Calculated properties

Task: estimate the rSCAN result for a (010)-oriented film of intermetallic WRe (~9 Å thick ({110} of the parent cubic lattice)).
Answer: computed energy gap 0.0 eV

Q: What does vdW-DF-cx give for Bi2Sb2S3Se3 (space group P1)?
A: The computed energy gap is 0.3 eV.

Task: estimate the LAK result for Fe2P-type CoNiP.
Answer: computed energy gap 0.0 eV

In the lab, bulk BP (F-43m) shows a band gap of 2.0 eV (300 K).
Q: What does PBE+D3(BJ) give for cubic BP (110) (d_slab = 19.2 Å)?
A: The computed energy gap is 0.4 eV.

Experimentally, Zn2NCl (Pna21) has a band gap of 3.21 eV.
Task: estimate the PBE+D3(BJ) result for Zn2NCl (space group R3m) (remark: doubtful: the gap is so narrow that the bands may be crossed or inverted).
Answer: computed energy gap 0.0 eV

Q: What does GGA-PBE give for a (001)-oriented film of MgS (magnesium sulfide) (thickness ≈ 10 Å, Zn substituted for the outermost Mg)?
A: The computed energy gap is 0.4 eV.

Q: What does GGA-PBE give for WHfO4 (space group P-421m)?
A: The computed energy gap is 0.0 eV.

Q: What does HSEsol give for AlBP2 (space group P-6m2, hexagonal)?
A: The computed energy gap is 1.5 eV.

Q: What does PW91 give for a sheet of MnBi2Se2Te2 (space group R-3m) (2 layers)?
A: The computed energy gap is 0.8 eV.

Q: What does r²SCAN give for the (100) face of InAl2Sb3 (indium aluminum antimonide) (space group Imm2, orthorhombic) (d_slab = 8.9 Å)?
A: The computed energy gap is 1.1 eV.

Task: estimate the PBE+D3 result for LiSnNO (space group Pca21, orthorhombic).
Answer: computed energy gap 1.6 eV

Measurements on bulk Sb2SeTe2 (alloy, R-3m) find a band gap of 0.24 eV (300 K, infrared transmission).
Q: What does HSE give for the (010) surface of Sb2SeTe2 (space group C2/m) (8.4 Å film)?
A: The computed energy gap is 0.8 eV.

Task: estimate the r2SCAN+D3(BJ) result for a 2D form of In2SeS (space group R3m, rhombohedral) (layer count 2).
Answer: computed energy gap 1.6 eV

Experimentally, ScNbO4 (P2/c) has a band gap of 4.8 eV (monoclinic wolframite-type, powder, UV-vis diffuse reflectance).
Q: What does GGA-PBEsol give for wolframite-type ScNbO4?
A: The computed energy gap is 3.5 eV.

Task: estimate the GGA-PBE result for the (11-20) face of InScN2 (indium scandium nitride) (space group P3m1, trigonal) (d_slab = 5.3 Å).
Answer: computed energy gap 0.9 eV

Task: estimate the GGA-PBEsol result for the (11-20) surface of TaNbN (space group P3m1) (4.6 Å film).
Answer: computed energy gap 0.0 eV